Simulation summary

## tetragonal Zr₂Ni [I4/mcm, no. 140]
GGA-PBEsol results
volume: 18 Å3/atom
experiment: volume = 18.32 Å³/atom (diffraction)

## Ti4NbIn3 [P4/mmm]
r²SCAN results
volume: 18 Å3/atom

## monoclinic RhAl₂Si₂ [C2/m, no. 12]
r²SCAN results
volume: 15 Å3/atom

## monoclinic digallium pentatelluride [C2/m, no. 12]
rev-vdW-DF2 results
volume: 32 Å3/atom

## monoclinic SrPbO₂ [P2₁/m, no. 11]
r²SCAN+rVV10 results
volume: 19 Å3/atom

## tetragonal Sr₃Nb₂O₇ [P4₂/mnm, no. 136]
r²SCAN results
volume: 14 Å3/atom

## hexagonal Ta₄GaC₃ [P6₃/mmc, no. 194]
r²SCAN results
volume: 13 Å3/atom

## triclinic LiGeSbSe₃ [P1, no. 1]
r²SCAN+rVV10 results
volume: 23 Å3/atom

## monoclinic Ti₂V₂O₇ [C2/m, no. 12]
r²SCAN+U results
volume: 12 Å3/atom

## Zr4RhGa [I422]
r²SCAN results
volume: 20 Å3/atom

## olivine-type Mg2SiS4 [Pnma]
r²SCAN results
volume: 20 Å3/atom

## orthorhombic LiAuS [Fddd, no. 70]
r²SCAN+rVV10 results
volume: 19 Å3/atom
experiment: volume = 18.69 Å³/atom (153 K, diffraction)